First-principles data

Compound	Space group	System	Theory	Remark	Result	observed
HfZrW2V4Ge4	I4mm	-	WC	-	calculated electronic band gap 0.00 eV	-
CdKSbBr$_{6}$	P312, #149	-	PBEsol	-	bulk modulus B 12 GPa	-
Ti2Nb2CN3	Amm2	-	r²SCAN	-	theoretical density 6.617 g/cm³; avg. NN distance r$_{NN}$ 2.190 Å; lattice parameter along the a axis 2.783 Å; unit cell dimension b 5.912 Å; c 10.24 Å; mean bond length between the Ti site and its 6 nearest neighbours 2.192 Å	-
AgRh	Pm$\bar{3}$m, #221	-	MS-PBEl	-	average volume per atom 15.5 Å3/atom	-
MgNb2Rh3	P4/mmm	-	r²SCAN	-	theoretical density 9.315 g/cm³; avg. NN distance r$_{NN}$ 2.725 Å; lattice parameter along the a axis 2.934 Å; c 10.74 Å; mean bond length between the Nb site and its 8 nearest neighbours 2.757 Å	-
Nb$_{2}$VN$_{3}$	Cm, #8	in the TaNb$_{2}$N$_{3}$ lattice	HISS	-	calculated electronic band gap 0.00 eV	-
2H-stannic sulfide	P$\bar{3}$m1, #164	(0001) in-plane biaxial strain of -3%	PET-MAD-S 1.6+D3(BJ) (machine-learned potential)	-	average volume per atom 22.1 Å3/atom	-
GaSnAgF$_{6}$	P3, #143	+3% (0001) biaxial strain, out-of-plane dimension fixed	RS-DDH	-	calculated electronic band gap 6.40 eV	-
antiperovskite SnSc$_{3}$C	-	-	PBEsol	-	bulk modulus B 109 GPa	-
AuSi	Immm, #71	-	r²SCAN	-	theoretical density 10.23 g/cm³; avg. NN distance r$_{NN}$ 2.466 Å; lattice parameter along the a axis 2.752 Å; unit cell dimension b 4.131 Å; c 12.85 Å; mean bond length between the Au site and its 11 nearest neighbours 3.098 Å	-
Sn$_{3}$Mo$_{2}$Ge	Fmm2, #42	in the Mo$_{2}$Sn$_{3}$Pb lattice	PET-OMat-S (machine-learned potential)	without LO-TO splitting	ω$_{max}$(Γ) 212 cm-1	-
Al4Se3SH4	P1	-	r2SCAN+D3(BJ)	doubtful	c 11.12 Å	-
SnIn$_{2}$S	I$\bar{4}$2d, #122	(001) in-plane biaxial strain of +0.75%	PBEsol	-	strain-induced change in total energy 0.489 meV atom⁻¹; mean in-plane stress σ$_{∥}$ (positive = tensile) 0.345 GPa	-
MgHgZn3S5	R3m	-	PET-OMat-S+D3(BJ) (machine-learned potential)	-	formation energy from the elements -0.84 eV/atom	-
SnGa$_{2}$Ni$_{2}$	P$\bar{3}$m1, #164	-	HSE06	-	mean density of states in a window of roughly ±0.2 eV centred on E$_{F}$ 0.198 states/eV per atom	-
Ag$_{3}$SbO$_{4}$	P$\bar{4}$3n, #218	-	HISS	-	bulk modulus B 74 GPa	-
CaPdGa2Pb	I4mm	-	PET-OMat-S (machine-learned potential)	-	average volume per atom 22.9 Å3/atom	-
AlSc$_{3}$GeO$_{8}$	Cm, #8	-	PBEsol	without LO-TO splitting	ω$_{max}$(Γ) 729 cm-1	-
Hf2ZrNbN4	P4mm	-	PET-OMat-S (machine-learned potential)	-	formation energy from the elements -1.61 eV/atom	-
H$_{2}$P$_{2}$ZrO$_{6}$	P$\bar{3}$m1, #164	-	MACE-MPA-0+D3(BJ) (machine-learned potential)	-	average volume per atom 12.6 Å3/atom	volume 12.89 Å³/atom (diffraction)
Al$_{2}$In$_{4}$As$_{3}$Sb$_{3}$	P3m1, #156	-	r²SCAN	without LO-TO splitting	ω$_{max}$(Γ) 314 cm-1	-
TaNb$_{2}$	C2/m, #12	-	PBEsol	-	calculated electronic band gap 0.00 eV	-
GaPd$_{2}$Sc	P4/mmm, #123	-	PBEsol	-	average volume per atom 15.8 Å3/atom	GaPd2Sc (Fm-3m): volume 15.97 Å³/atom (diffraction)
MgCaBa	P4/nmm, #129	-	PBEsol	-	lowest zone-center optical phonon frequency (negative if imaginary) 41.31 cm-1; 300 K lattice-scattering resistivity in the basal plane 35.99 μΩ·cm; e-ph resistivity at 300 K (I ∥ c) 72.10 μΩ·cm; EPC constant λ 0.336; mean free path of electrons at 300 K 5.697 nm	-
A15 AuV$_{3}$	-	(001) in-plane biaxial strain of +2.4%	PBEsol	-	average volume per atom 14.4 Å3/atom	unstrained AuV3 (Pm-3m): volume 15.57 Å³/atom (diffraction)
InGaSSe	P63mc	+0.75% shear strain between [1-100] and [0001]	rVV10	-	strain-induced change in total energy 0.036 meV atom⁻¹; shearing stress 0.058 GPa	-
Cu$_{4}$NaP$_{3}$	R$\bar{3}$m, #166	-	PBEsol	-	bulk modulus B 72 GPa	-
PtBa$_{2}$O$_{4}$	Pbam, #55	-	PBEsol	doubtful	average electronic part of the relative permittivity 6.359; directionally averaged long-wavelength refractive index 2.522	-
iron monoboride	Cmcm, #63	under +4.5% shear between [100] and [001]	r²SCAN	-	magnetization M 0.96 Bohr magnetons per atom	unstrained FeB (Pnma): saturation moment per atom 0.56 μB (extrapolated to 0 K)
CeRb$_{2}$CsCl$_{6}$	R3, #146	-	MACE-MPA-0 (machine-learned potential)	-	formation energy from the elements -2.22 eV/atom	-
Hf2Zr2Al3	P6/mmm	-	HSE06	-	calculated electronic band gap 0.00 eV	-
CdHe$_{2}$HfF$_{6}$	Fm$\bar{3}$m, #225	-	EV93	-	electron effective mass m* 0.80 m₀	-